First-principles data

## Li3(N3)Br2 in C2/m
DFT-r2SCAN results
theoretical direct band gap: 4.95 eV

## cubic FeZrSe in F-43m
DFT-HSE06 results
theoretical direct band gap: 1.85 eV

## monoclinic Tl₂FeIF₄ in P2₁/c
DFT-HSE06 results
theoretical direct band gap: 1.59 eV

## rhombohedral PdZr₂Se₂S₄ in R-3m
r2SCAN+rVV10 results
theoretical direct band gap: 0.94 eV

## RbKGe2Cl6 in P21/m
DFT-HSE06 results
theoretical direct band gap: 4.56 eV

## triclinic ScAl₃O₆ in P1
DFT-HSE06 results
theoretical direct band gap: 6.02 eV

## orthorhombic Rb₂Te₂ in Pbam
DFT-HSE06 results
theoretical direct band gap: 1.74 eV

## Sc(SeH)S in Cmc21
HSE06+D3 results
theoretical direct band gap: 2.35 eV
mass per unit volume: 3.16 g/cm^3
decomposition energy (negative if stable): 64 meV atom⁻¹

## tetragonal Na₂Pd(CN)₄ in I-4
DFT-HSE06 results
theoretical direct band gap: 5.66 eV
mass per unit volume: 2.00 g/cm^3
decomposition energy (negative if stable): 152 meV atom⁻¹

## tetragonal Ag₂SrO₂ in I4₁/amd
DFT-r2SCAN results
theoretical direct band gap: 1.79 eV

## trigonal SrPb₂F₆ in P-3m1
DFT-HSE06 results
theoretical direct band gap: 6.16 eV

## triclinic Th₂Te₄O₁₁Cl₂ in P-1
r2SCAN+rVV10 results
theoretical direct band gap: 3.67 eV

## cubic TiRuTe in F-43m
DFT-r2SCAN results
theoretical direct band gap: 1.66 eV

## tetragonal SrSiP₂ in I-42d
DFT-r2SCAN results
theoretical direct band gap: 1.53 eV

## Cs2ZnSiO4 in I-4
DFT-HSE06 results
theoretical direct band gap: 5.77 eV

## trigonal Zr(HPO₃)₂ (zirconium phosphite) in P-3m1
DFT-HSE06 results
theoretical direct band gap: 6.08 eV

## monoclinic InTe (indium monotelluride) in C2/m
DFT-HSE06 results
theoretical direct band gap: 1.45 eV
experiment: InTe (tetragonal TlSe-type, I4/mcm): band gap 0.4 eV (77 K, scanning tunnelling spectroscopy)

## TlHgF in P4mm
DFT-HSE06 results
theoretical direct band gap: 1.97 eV

## cubic Cs₂HgCdCl₆ in Fm-3m
DFT-HSE06 results
theoretical direct band gap: 1.74 eV

## NaAgTe in Pnma
DFT-HSE06 results
theoretical direct band gap: 1.20 eV

## stibnite Sb2S3 in Pnma
r2SCAN+D4 results
theoretical direct band gap: 1.63 eV
experiment: smallest direct gap 1.72 eV (single crystal, optical absorption)

## rhombohedral CsTa(BO₃)₂ in R-3m
DFT-HSE06 results
theoretical direct band gap: 4.57 eV
mass per unit volume: 4.91 g/cm^3
decomposition energy (negative if stable): 21 meV atom⁻¹

## beta-BaCu₄S₃
DFT-HSE06 results
theoretical direct band gap: 1.19 eV

## tetragonal ZnCN₂ (zinc cyanamide) in I-42d
DFT-HSE06 results
theoretical direct band gap: 5.24 eV
mass per unit volume: 3.26 g/cm^3
decomposition energy (negative if stable): -85 meV atom⁻¹

## Li8Zr5S14 in C2/m
DFT-HSE06 results
theoretical direct band gap: 1.95 eV

## tetragonal lithium metaborate
r2SCAN+rVV10 results
theoretical direct band gap: 8.19 eV
experiment: LiBO2 (P21/c): optical gap 7.56 eV (vacuum-UV transmission cutoff)

## cristobalite-type phosphorus oxynitride in I2₁2₁2₁
DFT-HSE06 results
theoretical direct band gap: 7.22 eV
mass per unit volume: 2.66 g/cm^3
decomposition energy (negative if stable): -55 meV atom⁻¹

## monoclinic Li₃Bi₃Se₂S₄ in C2/m
DFT-HSE06 results
theoretical direct band gap: 1.36 eV

## Na6Te5 in Imm2
DFT-r2SCAN results
theoretical direct band gap: 0.65 eV

## β-gallium(III) selenide in Cc
DFT-HSE06 results
theoretical direct band gap: 2.10 eV
mass per unit volume: 4.90 g/cm^3
decomposition energy (negative if stable): -16 meV atom⁻¹
experiment: band gap 1.98 eV (β, 300 K, electrical)

## SrB4O7 in Pmn21
DFT-HSE06 results
theoretical direct band gap: 9.59 eV

## monoclinic RbTl₂In₂Br₅ in P2
DFT-HSE06 results
theoretical direct band gap: 2.68 eV